{"compound": "baddeleyite-type NbNO(001) surface", "space_group": "P21/c", "system": "5.1 Å film", "method": "PBE", "remark": "doubtful: it includes the strain energy of another functional's geometry", "surface energy [J/m2]": 1.09}
{"compound": "Mg2Ag", "space_group": "I4/mmm", "system": "Cd_{Mg}, 1 in 18", "method": "r2SCAN", "remark": "doubtful", "density of states within about 0.4 eV of the Fermi level [states/eV per atom]": 0.198}
{"compound": "AlCu", "space_group": "R-3m", "system": "neutral V_{Al}, 32-atom cell", "method": "PBEsol", "remark": "doubtful: the k-mesh, or the interpolation on it, may be too coarse", "density of states within about 0.4 eV of the Fermi level [states/eV per atom]": 0.342}
{"compound": "ordered Mg0.5Zn0.5SiN2", "space_group": "Pc", "method": "PET-MAD-S 1.6 (machine-learned potential)", "volume [Å³/atom]": 10.4}
{"compound": "wurtzite CdTe", "space_group": "P63mc", "system": "(11-20) surface, 7.0 Å film", "lab value": "CdTe (P63mc): band gap = 1.47 eV (film, UV-Vis absorption)", "method": "RPBE+D3", "theoretical band gap [eV]": 1.84}
{"compound": "alpha-SnO", "space_group": "P4/nmm", "method": "revPBE+D3", "density of states within about 0.2 eV of the Fermi level [states/eV per atom]": 0.038}
{"compound": "BaMg14Ga", "space_group": "Amm2", "system": "Cd_{Mg} (site 1 of 7), 1 in 28", "method": "LDA", "substitution energy [eV]": -0.23}
{"compound": "Li2SiO3", "space_group": "Cmc21", "method": "r2SCAN", "theoretical smallest direct gap [eV]": 6.411}
{"compound": "monoclinic Cu2GeS3", "space_group": "Cc", "system": "(010) surface, 17.0 Å film", "lab value": "bulk Cu2GeS3 (Cc): band gap = 1.59 eV (exciton photoluminescence)", "method": "B3LYP", "theoretical smallest direct gap [eV]": 1.537}
{"compound": "Mo2SSe3", "space_group": "Pmn21", "system": "sheet, 1 layer", "method": "r²SCAN+rVV10", "remark": "doubtful", "electron affinity [eV]": 4.25}
{"compound": "Sn2SiGe3", "space_group": "P3m1", "method": "PBEsol", "volume [Å³/atom]": 26.1}
{"compound": "BeSiCTe", "space_group": "R3m", "system": "2D sheet, 1 layer", "method": "LDA", "remark": "doubtful", "electron affinity [eV]": 4.90}
{"compound": "ordered Cd0.5Zn0.5S0.5Se0.5(010) surface", "space_group": "Pmc21", "system": "14.1 Å film", "method": "HSE06@PBE", "electron affinity [eV]": 4.01}
{"compound": "ordered Ga0.75Al0.25As0.75Sb0.25(11-20) surface", "space_group": "P3m1", "system": "8.3 Å film", "method": "PET-OMAD-S (machine-learned potential)", "surface energy [J/m2]": 0.54}
{"compound": "Pb3SSeTe(11-20) surface", "space_group": "P3m1", "system": "4.3 Å film", "method": "MACE-MPA-0 (machine-learned potential)", "surface energy [J/m2]": 0.15}
{"compound": "IrNiSi2", "space_group": "Pmm2", "method": "PBEsol", "lowest optical phonon at the zone centre (negative if imaginary) [cm⁻¹]": 128.4}
{"compound": "ordered GeS1.75Se0.25", "space_group": "R3m", "system": "neutral V_{Ge} (next to 6 S), 24-atom cell", "method": "PBE", "remark": "doubtful: the moment doesn't fit the electron count, so bands are partly filled on this k-mesh", "theoretical gap between filled and empty levels [eV]": 0.000}
{"compound": "In3Te4", "space_group": "R-3m", "method": "PBE+D3(BJ)", "theoretical band gap [eV]": 0.00}
{"compound": "HfZrSnSe6", "space_group": "Cm", "method": "PBE+D3(BJ)", "lattice constant a [Å]": 13.89, "lattice constant b [Å]": 3.757, "lattice constant c [Å]": 8.895, "density [g/cm³]": 6.360, "mean distance to the nearest neighbour [Å]": 2.662, "β of the conventional cell [°]": 104.1}
{"compound": "Pb4SnTe5", "space_group": "R-3m", "system": "(11-20) surface, 6.8 Å film", "method": "PBEsol", "surface energy [J/m2]": 0.50}
{"compound": "AuAg6(11-20) surface", "space_group": "R-3", "system": "11.4 Å film", "method": "PBEsol", "density of states within about 0.2 eV of the Fermi level [states/eV per atom]": 0.284}
{"compound": "RuIr", "space_group": "P4/mmm", "method": "LDA", "remark": "doubtful", "density of states within about 0.4 eV of the Fermi level [states/eV per atom]": 0.887}
{"compound": "Li2TaNbO6", "space_group": "R3", "method": "PBEsol", "highest zone-centre vibration of the computed cell [cm⁻¹]": 891.7, "energy of mixing from LiTaO3 and LiNbO3 in the R3c structure [meV/atom]": 1.800}
{"compound": "SnGe5Si2", "space_group": "P3m1", "system": "Tl substituting for Sn, 1 in 4", "method": "r2SCAN", "density of states within about 0.4 eV of the Fermi level [states/eV per atom]": 0.075}